First-principles data

With PBEsol, we obtain for NaV$_{2}$O$_{4}$ in C2/c a volume of 11.2 Å^3/atom. In experiments on NaV2O4 (C2/c), the volume is 11.58 Å³/atom (293 K, diffraction).
With BEEF-vdW, we obtain for VCo3 in P63/mmc a volume of 11.2 Å^3/atom. Experimentally, VCo3 (P6/mmm) has a volume of 11.21 Å³/atom (diffraction).
Calculations on Cs2ZnSn3Se8 in P212121 with PBE (remark: it relaxed far from the starting structure) yield a volume of 36.8 Å^3/atom. Experiment gives Cs2ZnSn3Se8 (P212121) a volume of 32.44 Å³/atom (293 K, diffraction).
With MS2, we obtain for C15 ZrCo$_{2}$ a volume of 13.8 Å^3/atom. Experimentally, ZrCo2 (Fd-3m) has a volume of 13.89 Å³/atom (diffraction).
Calculations on Eu3Sb4S9 in Pnma with HSEsol yield a volume of 23.8 Å^3/atom. Measurements on it find a volume of 24.77 Å³/atom (diffraction).
Calculations on matlockite-type BaClF in P4/nmm with r2SCAN, at 300 K with vibrations yield a volume of 23.9 Å^3/atom. In experiments on it, the volume is 23.56 Å³/atom (diffraction).
Calculations on Na$_{2}$CdGe$_{2}$Se$_{6}$ in Cc with LAK yield a volume of 28.7 Å^3/atom. As measured, it has a volume of 27.11 Å³/atom (296 K, diffraction).
With PBE0, we obtain for CeCoIn$_{5}$ in P4/mmm a volume of 23.8 Å^3/atom. In experiments on CeCoIn5 (P4/mmm), the volume is 22.80 Å³/atom (diffraction).
Calculations on scheelite-type CaWO$_{4}$ with PBE yield a volume of 13.5 Å^3/atom. In experiments on CaWO4 (I41/a), the volume is 13.04 Å³/atom (298 K, diffraction).
With BLYP, we obtain for orthorhombic EuMnO$_{3}$ a volume of 11.8 Å^3/atom. Measurements on it find a volume of 11.67 Å³/atom (diffraction).
With PBEsol, at 300 K with vibrations, on the crystal relaxed again in that, we obtain for dwornikite (NiSO$_{4}$·H$_{2}$O) a volume of 9.5 Å^3/atom. When NiSO4·H2O (C2/c) is measured, the volume is 9.52 Å³/atom (273 K, diffraction).
Calculations on Li$_{4}$GeS$_{4}$ in Pnma with PBE yield a volume of 19.0 Å^3/atom. Experimentally, it has a volume of 18.59 Å³/atom (diffraction).
With BLYP, we obtain for RuO2 in P42/mnm a volume of 11.0 Å^3/atom. When RuO2 (P42/mnm) is measured, the volume is 10.45 Å³/atom (diffraction).
With PBEsol, we obtain for delta-AuSn a volume of 22.6 Å^3/atom. Experiment gives AuSn (P63/mmc) a volume of 22.35 Å³/atom (diffraction).
Calculations on FeSi-type OsSi in P213 with vdW-DF3-opt2 yield a volume of 13.6 Å^3/atom. In the lab, it shows a volume of 13.22 Å³/atom (diffraction).
With revTPSS, we obtain for USi2 in I41/amd a volume of 17.5 Å^3/atom. Experimentally, it has a volume of 18.14 Å³/atom (diffraction).